- CuPt₄Al₅ (P4/m, No. 83): PET-MAD-S 1.6 (machine-learned potential) (remark: doubtful: it relaxed to a cell whose proportions differ from the given one's by over 8%) bulk elastic modulus 152 GPa
- Cd2Sn2BiAs3 (C2): PET-OMat-S+D3(BJ) (machine-learned potential) bulk elastic modulus 41 GPa
- FrAlS₂ (C2/c, No. 15): PET-MAD-S 1.6+D3(BJ) (machine-learned potential) bulk elastic modulus 19 GPa
- SrCd₂H₆ (P-31m, No. 162): DFT (PBEsol) bulk elastic modulus 38 GPa
- Sc₄FeRu₃ (Im-3m, No. 229): r2SCAN meta-GGA bulk elastic modulus 147 GPa
- MgLu₂N (P6₃/mmc, No. 194): DFT (PBEsol) bulk elastic modulus 74 GPa
- Hf3WN4 (Cmmm): MACE-MPA-0 (machine-learned potential) bulk elastic modulus 292 GPa
- PtAl7 (Fm-3m): EAM (force field) bulk elastic modulus 102 GPa
- SrCaAg₂P₂ (P-3m1, No. 164): PET-OMAD-S (machine-learned potential) bulk elastic modulus 62 GPa
- Na₂GeTeO₆ (R-3, No. 148): DFT (PBEsol) bulk elastic modulus 153 GPa
- Ga₂AlNAs₂ (Cm, No. 8): r2SCAN meta-GGA bulk elastic modulus 95 GPa
- Sn₄Te₅ (I4/m, No. 87): r2SCAN meta-GGA bulk elastic modulus 35 GPa
- Ti₃Mo₃SnGe (R3, No. 146): PET-MAD-S 1.6 (machine-learned potential) bulk elastic modulus 156 GPa
- Ti₄AuSiN₂ (P-6m2, No. 187): DFT (PBEsol) bulk elastic modulus 195 GPa
- InGa₂Al₃Sb₆ (P3m1, No. 156): PET-OMat-S (machine-learned potential) bulk elastic modulus 43 GPa
- Ru3CdAl4 (Pmmm): PET-MAD-S 1.6 (machine-learned potential) bulk elastic modulus 165 GPa
- LuWO₄ (Cmmm, No. 65): MACE-MPA-0 (machine-learned potential) bulk elastic modulus 182 GPa
- Cs₃Rb₂LiSb₂ (R-3m, No. 166): DFT (PBEsol) bulk elastic modulus 12 GPa
- SrSi2-type BaSi₂: r2SCAN meta-GGA bulk elastic modulus 57 GPa; vs measured: BaSi2 (Pnma): bulk modulus 27.94 GPa (powder, high-pressure X-ray diffraction)
- MoRu₃Si₄ (R3, No. 146): HSE06 hybrid DFT bulk elastic modulus 237 GPa
- ZnSnPAs (R3m, No. 160): PET-OMAD-S (machine-learned potential) bulk elastic modulus 59 GPa
- Hf2ScN (P63/mmc): PET-OMat-S (machine-learned potential) bulk elastic modulus 112 GPa
- BaLaTe₂ (P4/mmm, No. 123): MACE-MPA-0 (machine-learned potential) bulk elastic modulus 42 GPa
- MgGeP₂O₈ (C2/m, No. 12): DFT (PBEsol) bulk elastic modulus 93 GPa
- V2Zn2C (R-3m): HSE06 hybrid DFT bulk elastic modulus 126 GPa
- AgGaSeTe (Cc): MACE-MPA-0 (machine-learned potential) bulk elastic modulus 40 GPa
- InB3Sb2As2 (R3m): PET-OMAD-S (machine-learned potential) bulk elastic modulus 87 GPa
- MgGePAs (R3m): DFT (PBEsol) bulk elastic modulus 55 GPa
- YLuH₄ (P4/mmm, No. 123), 1 + 1 superlattice: MACE-MPA-0 (machine-learned potential) bulk elastic modulus 96 GPa
- SbRuO3 (R3c): DFT (PBEsol) bulk elastic modulus 164 GPa
- ScRu₃B₂ (P6/mmm, No. 191): DFT (PBEsol) bulk elastic modulus 252 GPa
- CsRbNaIrCl₆ (F-43m, No. 216): MACE-MPA-0+D3(BJ) (machine-learned potential) bulk elastic modulus 26 GPa